Simulation summary

Task: estimate the PET-OMat-S (machine-learned potential) result for WZnAl2 (I-4m2, no. 119) (-2% biaxial strain parallel to (001)).
Answer: volume per atom 14.4 Å³/atom

Task: estimate the PBEsol result for Hf2SnSiO8 (Cmm2, no. 35).
Answer: ε(0) 25.5

Q: What does rev-vdW-DF2 give for CaZn2P2 (P-3m1, no. 164)?
A: The harmonic average of the effective mass of holes over crystal directions is 0.213 m0.

Task: estimate the DD-RSH-CAM result for scheelite-type SrMoO4 (+3% biaxial strain parallel to (100)).
Answer: calculated smallest direct gap 7.091 eV

Q: What does PBEsol give for MoSi5Sn6 (P3m1, no. 156)?
A: The volume per atom is 27.4 Å³/atom.

Q: What does r2SCAN+rVV10 give for TiCoSi (P-62m)?
A: The heat of formation is -0.76 eV atom⁻¹.

Task: estimate the r2SCAN result for FeCo3Ni2 (P2/m) (remark: without LO-TO splitting).
Answer: maximum zone-center phonon frequency (no LO-TO splitting) 293 1/cm

Q: What does BLYP give for InTiAl2Sb4 (I-4)?
A: The spin polarization around the Fermi energy is 96.76 % and the largest on-site spin moment is 0.825 Bohr magnetons.

Q: What does PBEsol give for In3Al2PSb4 (R3m, no. 160) (+2% biaxial strain parallel to (0001))?
A: The calculated energy band gap is 0.00 eV.

Q: What does vdW-DF2 give for Nb6C3N2 (C2/m, no. 12)?
A: The volume per atom is 12.7 Å³/atom.

Task: estimate the r2SCAN+SOC result for MgYZn2Ga (I-4m2).
Answer: volume per atom 19.1 Å³/atom

Q: What does r2SCAN give for BaSbAsO6 (P312, no. 149)?
A: The volume per atom is 14.7 Å³/atom.

Q: What does SevenNet-0+D3(BJ) (machine-learned potential) give for LuCuOS (P4/nmm, no. 129) (5 GPa)?
A: The volume per atom is 13.6 Å³/atom.

Task: estimate the r2SCAN result for CsRb2InBr3Cl (Pm, no. 6).
Answer: heat of formation -1.79 eV atom⁻¹

Q: What does r2SCAN give for wolframite-type MgMoO4 (P2/c) (at 4 GPa)?
A: The cell length a is 4.648 Å, the lattice parameter b is 5.640 Å, the c is 4.851 Å, the ρ_calc is 4.812 g cm⁻³, the average distance from each atom to its closest neighbor is 1.848 Å and the smallest first-neighbour distance of molybdenum is 1.773 Å.

Q: What does r2SCAN give for Co2Ni2GeSi (P4mm) (remark: doubtful: the result may have an error that comes from the set-up or the analysis)?
A: The lowest zone-center optical phonon frequency (negative if imaginary) is -362.6 1/cm.

Task: estimate the r2SCAN+D3(BJ) result for BiSbTe3 (Cm, no. 8).
Answer: heat of formation -0.18 eV atom⁻¹

Task: estimate the PET-MAD-S 1.6 (machine-learned potential) result for AgInSn (P2/m, no. 10).
Answer: volume per atom 23.1 Å³/atom

Q: What does PBEsol+DMFT give for CoPt5Cu6 (P-62m, no. 189)?
A: The maximum long-time d-shell magnetic moment in the paramagnetic phase is 1.369 Bohr magnetons, the highest instantaneous on-site magnetic moment of the d electrons is 1.784 Bohr magnetons and the mass enhancement factor is 2.138.

Task: estimate the SCAN result for Au2In (I4/mcm, no. 140) (remark: doubtful: it includes the strain energy of another functional's geometry).
Answer: heat of formation -0.21 eV atom⁻¹

Task: estimate the SOGGA result for Hf3TaCN3 (Pm-3m, no. 221).
Answer: lowest zone-center optical phonon frequency (negative if imaginary) 132.8 1/cm

Task: estimate the HSE06 result for TiCo2Al3 (P4/mmm).
Answer: lowest zone-center optical phonon frequency (negative if imaginary) 160.3 1/cm

When unstrained InGaS3 (P61) is measured, the band gap is 2.73 eV (imaging spectroscopic ellipsometry).
Q: What does rVV10 give for InGaS3 (Cmc2_1, no. 36) (-1.5% biaxial strain parallel to (010))?
A: The calculated energy band gap is 1.45 eV.

Task: estimate the HSE06 result for VIr (Pm-3m, no. 221).
Answer: calculated energy band gap 0.00 eV

Q: What does PBEsol give for SrZn3S4 (P4/mmm)?
A: The lowest zone-center optical phonon frequency (negative if imaginary) is -162.7 1/cm.

Q: What does HSE06 give for InGaS2 (P21/m)?
A: The volume per atom is 28.9 Å³/atom.

Task: estimate the MACE-MPA-0 (machine-learned potential) result for Ba2Sr2ZnAu (P-4m2, no. 115).
Answer: Voigt–Reuss–Hill shear modulus 7.28 GPa, modulus of elasticity (Hill average) 19.39 GPa, highest zone-center phonon frequency of the computed cell 104.5 1/cm, E_mix (ref. Sr4ZnAu and Ba4ZnAu, both P4/mmm) 3.012 meV/atom, polycrystalline Poisson's ratio ν (Hill average) 0.332 and isotropic aggregate VP 2.498 km/s

Task: estimate the r2SCAN result for KRbLaYTe3S (Pm, no. 6).
Answer: harmonic average of the effective mass of holes over crystal directions 0.516 m0, highest zone-center phonon frequency of the computed cell 206.8 1/cm and E_mix (ref. KRbLaYTe4 and KRbLaYS4, both P2/m) 13.50 meV/atom

Q: What does PBEsol give for In2Se (P-3m1, no. 164)?
A: The volume per atom is 26.2 Å³/atom.

Task: estimate the PET-OMat-S (machine-learned potential) result for TiRhAs (P-62m, no. 189).
Answer: elastic stiffness c44 67.16 GPa, polycrystalline Poisson's ratio ν (Hill average) 0.354, isotropic aggregate VP 5.545 km/s, aggregate shear-wave velocity VS 2.639 km/s and θD^el 355.9 K

Q: What does PET-OMAD-S (machine-learned potential) give for PtAl3 (Pm-3m, no. 221)?
A: The volume per atom is 14.7 Å³/atom.

Task: estimate the vdW-DF-C09 result for RuCu2Al (F-43m, no. 216).
Answer: average DOS within approximately ±0.2 eV of the Fermi level 0.374 states/eV per atom and ⟨vF⟩ 5.044 10⁵ m/s